C12H14MgN4O10 (P-1): calculated and measured properties

Volume. In the lab it is 9.51 Å³/atom (292 K, diffraction). Calculations give 9.09 Å³/atom with r2SCAN+rVV10.